DFT results

Formula & Space group & Theory & B$_0$ [GPa] & observed \\
\hline
tetragonal SnTe$_3$ & No. 129 & r2SCAN+rVV10 & 49 & - \\
triclinic C$_7$H$_{14}$ClN$_{10}$O$_6$Sm & No. 2 & r2SCAN+rVV10 & 27 & - \\
Cu2Sb-type AlMnGe & - & r²SCAN & 110 & - \\
tetragonal ZnPt$_5$Ta$_4$ & No. 123 & r²SCAN & 247 & - \\
monoclinic C$_{10}$H$_{16}$Ag$_2$Br$_4$N$_4$ & No. 14 & r2SCAN+rVV10 & 16 & - \\
tetragonal InZnCu$_2$Se$_4$ & No. 121 & r²SCAN & 65 & - \\
SrMgCuSi2 & I-4m2 & r²SCAN & 69 & - \\
orthorhombic IrCaGe$_2$ & No. 63 & r²SCAN & 96 & - \\
MoBe22 & Fd-3m & r²SCAN & 134 & - \\
Ba6NiZn & P-31c & r²SCAN & 11 & - \\
tetragonal Rh$_4$TiLa$_2$Si$_3$ & No. 115 & r²SCAN & 146 & - \\
monoclinic V$_3$Hf$_2$P$_2$ & No. 12 & r²SCAN & 179 & - \\
orthorhombic ZnTmCsSe$_3$ & No. 63 & r2SCAN+rVV10 & 31 & - \\
BaPd2Al & Pmmn & r²SCAN & 55 & - \\
orthorhombic UCuCsTe$_3$ & No. 63 & r2SCAN+rVV10 & 26 & - \\
orthorhombic SnNi$_2$Dy$_6$ & No. 71 & r²SCAN & 60 & - \\
rhombohedral AlPd$_4$MgSc$_2$ & No. 166 & r²SCAN & 125 & - \\
monoclinic MoLa$_2$O$_6$ & No. 15 & r²SCAN & 97 & - \\
tetragonal ZrTaCu2Ge4 & #99 & r²SCAN & 143 & - \\
monoclinic C$_8$H$_{14}$CuN$_4$O$_6$ & No. 4 & r2SCAN+rVV10 & 22 & - \\
orthorhombic AuSrBaGe$_2$Si & No. 69 & r²SCAN & 59 & - \\
tetragonal Ta$_2$B & No. 140 & r²SCAN & 261 & - \\
tetragonal tungsten bronze Nb$_5$LaK$_2$O$_{15}$ & No. 127 & r²SCAN & 168 & - \\
trigonal MoSeS & No. 164 & r2SCAN+rVV10 & 54 & - \\
orthorhombic Al$_2$W & No. 63 & r²SCAN & 171 & Al2W (P6422): bulk modulus 168 GPa (powder X-ray diffraction in a diamond-anvil cell to 31.5 GPa) \\
BaMgH4 & Cmcm & r²SCAN & 37 & - \\
monoclinic Fe$_5$O$_8$ & No. 12 & r2SCAN+U & 145 & - \\
NbNiRuIr & Pmmm & r²SCAN & 284 & - \\
monoclinic W$_2$FeLiO$_8$ & No. 15 & r2SCAN+U & 119 & - \\
rhombohedral Zn$_2$P$_2$Se$_6$ & No. 148 & r2SCAN+rVV10 & 32 & - \\
triclinic W$_3$CrO$_{12}$ & No. 1 & r²SCAN & 44 & - \\
hexagonal Ni$_4$ScB & No. 191 & r²SCAN & 188 & - \\